DFT results

GaAlAs2 (Cm) / DFT (PBEsol) / computed smallest direct gap 0.952 eV
h-BN (P63/mmc), -1.2% biaxial strain in the (0001) plane / rev-vdW-DF2 / computed smallest direct gap 4.663 eV [lab value: BN (hexagonal (h-BN), P63/mmc): smallest direct gap 6.45 eV (film, doped, 300 K, photocurrent excitation spectroscopy)]
Rb2InBiI6 (R3) / DFT (r2SCAN) / computed smallest direct gap 1.193 eV
dolomite CaMgC2O6 (R-3), +1% uniaxial strain along [0001] / DD-RSH-CAM / computed smallest direct gap 10.68 eV